First-principles data

When Zn7MgSe7Te in P3m1, No. 156 is calculated with HSE06 hybrid DFT, the average volume per atom is 24.2 Å3/atom.
When BaP2O6 in C2/c (on the lattice of BaAs2O6) is calculated with r2SCAN meta-GGA, the average electron effective mass is 0.57 m_e.
When B-Ta2O5 (+2.25% [100] uniaxial strain) is calculated with TM, the ΔE vs. the undeformed cell is 4.377 meV atom⁻¹ and the applied uniaxial stress (σ > 0 for tension) is 5.394 GPa.
We ran HSE06 hybrid DFT on Ba2FePbO6 (barium iron lead oxide) in Fm-3m, No. 225 (at 6 GPa) (remark: not the ground state) and found that its calculated E_gap is 0.00 eV.
When TiReFe4 intermetallic in F-43m, No. 216 (at the lattice parameters of TiMnFe4) is calculated with PBEsol+DMFT, the maximum PM-phase persistent d-shell moment is 0.998 Bohr magnetons, the largest instantaneous d-shell magnetic moment is 2.054 Bohr magnetons and the quasiparticle mass enhancement is 2.151.
We ran vdW-DF-cx on TiNbCo5Pt intermetallic in Pmm2, No. 25 (remark: doubtful: the average over energy may be far from the value at the Fermi level itself, and can even change the other way) and found that its DOS within ~0.2 eV of E_F is 0.952 states/eV per atom.
When HgBe4S2Te3 in R3m is calculated with GGA-PBEsol, the DOS within ~0.2 eV of E_F is 0.119 states/eV per atom.
When TaRhAu in I4mm (-2.4% biaxial strain in the (001) plane) is calculated with PET-OMat-S (machine-learned potential), the ΔE vs. the undeformed cell is 21.07 meV atom⁻¹ and the average of the two in-plane principal stresses (tension taken as positive) is -8.517 GPa.
We ran DFT-LDA on NiAs-type ScTe in P63/mmc (-0.8% uniaxial strain along [11-20]) and found that its DOS within ~0.2 eV of E_F is 0.875 states/eV per atom.
When Ni2Se3S in C2/m, No. 12 (C2/m configuration, 33% heteroatomic pairs) is calculated with BEEF-vdW (remark: doubtful: it includes the strain energy of another functional's geometry), the configurational energy relative to the ordered C2/m structure containing 42% unlike pairs is 0.748 meV atom⁻¹.
We ran r2SCAN meta-GGA on CuGeO3 in R3c, No. 161 and found that its magnetic moment per atom is 0.20 μB per atom.
When InSiTe3 in P-31m, No. 162 is calculated with r2SCAN meta-GGA, the strong-absorption onset (α = 10 μm⁻¹) is 1.590 eV, the R at 589 nm is 37.38 %, the 589 nm refractive index is 3.927, the extinction coefficient at 589 nm is 0.900, the 193 nm refractive index is 1.358 and the extinction coefficient at 193 nm is 2.608.
When delta-TaNi3 (-2% [100] uniaxial strain) is calculated with SevenNet-l3i5 (machine-learned potential), the ΔE vs. the undeformed cell is 3.031 meV atom⁻¹ and the applied uniaxial stress (σ > 0 for tension) is -3.905 GPa.
We ran AM05 on Mo4Cr3WMn4Al4 in P-43m and found that its magnetic moment per atom is 0.49 μB per atom.
When HfZr6In intermetallic in Amm2, No. 38 (+0.8% [001] uniaxial strain) is calculated with r²SCAN+SOC, the DOS within ~0.4 eV of E_F is 1.161 states/eV per atom.
When RhCu4Ag4 intermetallic in I4/mmm, No. 139 is calculated with GGA-PBEsol, the average volume per atom is 14.0 Å3/atom.
When CdPb4Te5 in I4/mmm is calculated with GGA-PBEsol (remark: without LO-TO splitting), the highest phonon wavenumber at q = 0 (without LO–TO splitting) is 125 cm⁻¹.
When Sn3SSeTe in Imm2, No. 44 is calculated with GGA-PBEsol, the ΔE_f is -0.37 eV atom⁻¹.
We ran HSE06 hybrid DFT on Ca2Sc3Se6 in C2/m and found that its calculated E_gap is 0.00 eV.
When reidite (ZrSiO4) (+1.5% (110) biaxial strain) is calculated with GGA-PBEsol, the average volume per atom is 10.0 Å3/atom. As measured, unstrained ZrSiO4 (I41/a) has a volume of 9.81 Å³/atom (diffraction).
When InScN2 (indium scandium nitride) in P-6m2, No. 187 is calculated with HSE06 hybrid DFT, the mass density is 5.582 g/cm3 and the ⟨d_NN⟩ is 2.152 Å.
When SrNi2Ga2 intermetallic in P4/nmm, No. 129 is calculated with MACE-MPA-0 (machine-learned potential), the ΔE_f is -0.40 eV atom⁻¹.
When rocksalt TbTe (-1% (110) biaxial strain) is calculated with HSE06 hybrid DFT, the largest local magnetic moment (spin contribution) is 5.979 Bohr magnetons.
When YLu2TaO7 (yttrium lutetium tantalum oxide) in Cmcm, No. 63 is calculated with r2SCAN meta-GGA, the hole conductivity effective mass (directional harmonic mean) is 1.614 m_e.
We ran GGA-PBEsol on HfPdAg intermetallic in I4mm, No. 107 (-0.5% [110] uniaxial strain) and found that its calculated E_gap is 0.00 eV.
We ran PET-OMat-S (machine-learned potential) on RuNi5Si6 (ruthenium nickel silicide) in Pmm2, No. 25 (remark: doubtful: it relaxed to a cell whose proportions differ from the given one's by over 8%) and found that its G_H is 57.27 GPa, its isotropic Young's modulus in the Voigt–Reuss–Hill (VRH) scheme is 155.6 GPa, its polycrystalline Poisson's ratio ν (Hill average) is 0.359, its polycrystalline longitudinal sound velocity is 6.300 km s⁻¹, its v_t (polycrystal) is 2.956 km s⁻¹ and its Debye temperature derived from elastic moduli is 434.1 K.
We ran HSE06 hybrid DFT on PbZrO3 (lead zirconium oxide) in Pbam, No. 55 (+1% (001) biaxial strain) and found that its calculated direct band gap is 3.891 eV, its hole conductivity effective mass (directional harmonic mean) is 0.640 m_e, its ΔE vs. the undeformed cell is 1.965 meV atom⁻¹ and its average of the two in-plane principal stresses (tension taken as positive) is 2.101 GPa.
When K2CP2 in C2/m, No. 12 is calculated with optB88-vdW, the hole conductivity effective mass (directional harmonic mean) is 1.270 m_e.
When orthorhombic CsPbBr3 is calculated with r2SCAN meta-GGA, the first-shell Br bond distance (max.) is 3.237 Å.
When PbS2O8 in C2/m, No. 12 is calculated with r²SCAN+rVV10, the average volume per atom is 13.0 Å3/atom.
We ran GGA-PBEsol on Cs3K2AuBi2 intermetallic in R-3m, No. 166 (remark: doubtful) and found that its hole conductivity effective mass (directional harmonic mean) is 0.835 m_e.
We ran optPBE-vdW on Cu3Al5 intermetallic in C2/m, No. 12 and found that its DOS within ~0.2 eV of E_F is 0.324 states/eV per atom.